Computed values

Sr2GeSe4 (Ama2)
functional: evGW0
computed band gap: 3.6 eV
experimental value: band gap = 2.0 eV (optical)

orthorhombic perovskite scandium aluminate
functional: evGW0
computed band gap: 8.2 eV

V2GaC (P63/mmc)
functional: HSE06
computed band gap: 0.0 eV

Sc32AlSb31 (Im-3m)
functional: r2SCAN
computed band gap: 0.0 eV

Y5ScN6 (C2/m)
functional: r²SCAN+rVV10
computed band gap: 0.5 eV

PdB26N27 (P1)
functional: HSE06
computed band gap: 1.7 eV

Zr2ZnN (Cmcm)
functional: r2SCAN
computed band gap: 0.0 eV

Cs2GaF5 (Pnma)
functional: HSE06
computed band gap: 8.2 eV

tetragonal PbTiO3 (P4mm)
functional: HSE06
computed band gap: 2.9 eV

CaInBr3 (Cmcm)
functional: r2SCAN
computed band gap: 3.5 eV

Mg7In4 (C2/m)
functional: r2SCAN
computed band gap: 0.0 eV

Mg3CdS4 (P-43m)
functional: HSE06
computed band gap: 3.8 eV

Na2PdS2 (Cmc21)
functional: HSE06+D3
computed band gap: 2.1 eV

Ca4Al2Si2O11 (C2)
functional: an optimally tuned hybrid
computed band gap: 8.0 eV

YSb3Te6 (R-3m)
functional: r²SCAN+rVV10
computed band gap: 0.9 eV

Fe5Ge2 (C2/m)
functional: r2SCAN
computed band gap: 0.0 eV

LaAlGe2O7 (P21/c)
functional: HSE06
computed band gap: 5.3 eV

CsSmZnTe3 (Cmcm)
functional: HSE06
remark: 4f levels left out
computed band gap: 2.0 eV

WSiO5 (Cc)
functional: G0W0 with spin-orbit coupling
computed band gap: 5.2 eV

MoN16S15F48 (Cm)
functional: HSE06+D3
computed band gap: 5.6 eV

Ag2InTe3 (Cc)
functional: HSE06
computed band gap: 0.0 eV

Ag7Au2 (P-31m)
functional: r2SCAN
computed band gap: 0.0 eV

Ta3O6N (Cm)
functional: evGW0
computed band gap: 3.8 eV

BaAg6Ga2 (P4/mmm)
functional: r2SCAN
computed band gap: 0.0 eV